With PET-OMat-S (machine-learned potential), we obtain for Mn2NiCuSb2 [R3m, no. 160] a formation energy of -0.07 eV/atom. Calculations on Rb2MoO4 [Fd-3m, no. 227] with GGA-PBEsol yield a volume of 19.3 Å³/atom. When Rb2MoO4 (C2/m) is measured, the volume is 20.24 Å³/atom (diffraction). With GGA-PBEsol, we obtain for ordered Si0.5Ge0.25Sn0.25 [P-4m2, no. 115] (under uniaxial strain of -2% in the [001] direction) a lowest optical phonon at the zone centre (negative if imaginary) of 68.18 cm⁻¹. With r2SCAN+D4, we obtain for Ga4TeSe3 [P-3m1] (+2.25% shear strain between [11-20] and [0001]) a calculated smallest direct gap of 1.082 eV. Calculations on BP [Fmm2, no. 42] with vdW-DF-cx yield a volume of 16.3 Å³/atom. Experimentally, BP (F-43m) has a volume of 11.68 Å³/atom (diffraction). Calculations on Li2PdH4 [I4/mmm, no. 139] with GGA-PBE yield a static dielectric constant of 10.0. Calculations on InGa3N3Sb [P3m1] with GFN1-xTB (tight binding) yield a volume of 15.6 Å³/atom. Calculations on ordered Si0.5Ge0.5 [R-3m, no. 166] (-1.5% equibiaxial strain in (11-20)) with Tersoff (force field) yield a lowest optical phonon at the zone centre (negative if imaginary) of 122.3 cm⁻¹. Calculations on Gd2AuGa7 [P4mm, no. 99] with PBE+U yield a formation energy of -0.45 eV/atom. With GGA-PBE, we obtain for B2SbN [P-4m2, no. 115] a formation energy of 0.66 eV/atom. Calculations on ordered AlSb0.25As0.75 [Pmm2, no. 25] with PET-OMat-S (machine-learned potential) yield a shear modulus (Hill average) of 36.52 GPa, a Young's modulus (Hill average) of 91.58 GPa, a Poisson's ratio (Hill average) of 0.254, a Vickers hardness (empirical estimate) of 5.514 GPa, a longitudinal speed of sound in a polycrystal of 5.427 km/s and a transverse speed of sound in a polycrystal of 3.117 km/s. With GGA-PBE, we obtain for CaLa2TiO6 [R-3, no. 148] a calculated smallest direct gap of 3.269 eV.